[LDA] WSnS2Se2 in Cm, sheet, 3 layers: theoretical band gap E_g = 0.0 eV
[sX-LDA] Rb2MoO2S2 in C2/c: theoretical band gap E_g = 2.8 eV
[HSE06] Mo2WNb in Immm, no. 71, (1 0 0) face, 7.9 Å film: theoretical band gap E_g = 0.0 eV
[LDA] CdPb3SSe3 in Cm, no. 8: theoretical band gap E_g = 0.6 eV
[r2SCAN+SOC] LaCa5N4 in C2/m, no. 12, (1 0 0) face, 22.7 Å film: theoretical band gap E_g = 0.0 eV
[HSE06] CdGePAs in Cc, no. 9, (0 1 0) face, 8.2 Å film: theoretical band gap E_g = 1.4 eV
[HSE06] InPd2Ti in P63/mmc, no. 194, (10-10) face, 3.8 Å film: theoretical band gap E_g = 0.0 eV
[LDA] Cu2TlCsCl4 in I222, no. 23, (1 0 0) face, 7.4 Å film: theoretical band gap E_g = 2.8 eV
[HISS] PtRuMoW in Pmmm, no. 47: theoretical band gap E_g = 0.0 eV
[HISS+SOC] MgBaF4 in Cmcm, no. 63, (0 1 0) face, 21.6 Å film: theoretical band gap E_g = 9.8 eV [lab value: bulk MgBaF4 (Cmc21): optical gap = 9.5 eV (absorption onset from transmission and excitation spectra)]
[r2SCAN+rVV10] RhMoP in Pnma, no. 62: theoretical band gap E_g = 0.0 eV
[HSE06] Ga3InP3Sb in P3m1, no. 156, (11-20) face, 8.1 Å film: theoretical band gap E_g = 1.8 eV
[optB86b-vdW] TiNa2O3, (001)-oriented film, about 8 Å thick, with Li for the outermost Na: theoretical band gap E_g = 3.5 eV
[HSE06] thortveitite-type Mn2As2O7, (1 1 0) face, 15.7 Å film (remark: not the ground state): theoretical band gap E_g = 3.1 eV
[HSE06] AlNi4, (001)-oriented film, about 7 Å thick, with Ga for the outermost Al: theoretical band gap E_g = 0.0 eV
[HSE06@PBE] CdZn5Te6 in Cm: theoretical band gap E_g = 1.9 eV
[HISS] Pb2SeO4F2 in C2/c, no. 15, (0 0 1) face, 8.3 Å film: theoretical band gap E_g = 5.8 eV
[HSEsol] ZnPb3STe3 in Amm2, no. 38, (1 1 0) face, 10.3 Å film: theoretical band gap E_g = 1.6 eV
[HSE06] RuV2Ti in F-43m, no. 216: theoretical band gap E_g = 0.0 eV
[HSE06] ZnHf2Si in P21/m, no. 11: theoretical band gap E_g = 0.0 eV
[HSEsol] Ga2Ni8Sb in C2/m, no. 12, (0 0 1) face, 16.4 Å film: theoretical band gap E_g = 0.0 eV
[r2SCAN] TiBaO3 in C2/m, no. 12: theoretical band gap E_g = 4.1 eV [lab value: TiBaO3 (tetragonal, P4mm): band gap = 3.2 eV (approximate)]
[HSE06] Ir6MnTi5 in P2/m, no. 10, (0 0 1) face, 19.8 Å film (remark: not the ground state): theoretical band gap E_g = 0.0 eV
[r2SCAN] Ni4Pt3 in R-3m, no. 166, (11-20) face, 6.6 Å film: theoretical band gap E_g = 0.0 eV
[PBEsol+DMFT] TiNb2Ge6 in C222, (001) surface, 6.8 Å film: theoretical band gap E_g = 0.0 eV
[rSCAN] Ga2SSe2 in Cm, no. 8: theoretical band gap E_g = 1.0 eV
[HSEsol] Cd2MgSe2Te in P3m1, no. 156, (11-20) face, 4.4 Å film: theoretical band gap E_g = 3.1 eV
[HISS] RbLi2F3 in Immm, (100) surface, 3.8 Å film: theoretical band gap E_g = 8.4 eV
[HSE06] Np4AsP3 in Im-3m, no. 229: theoretical band gap E_g = 0.0 eV
[HSEsol] TlOCl in Pmmn, no. 59: theoretical band gap E_g = 1.9 eV
[HSE06] CuPt5PdCo4Fe in Pm, no. 6 (remark: doubtful: the cell isn't fully relaxed): theoretical band gap E_g = 0.0 eV
[r2SCAN+rVV10] YNiGe2 in Cmcm: theoretical band gap E_g = 0.0 eV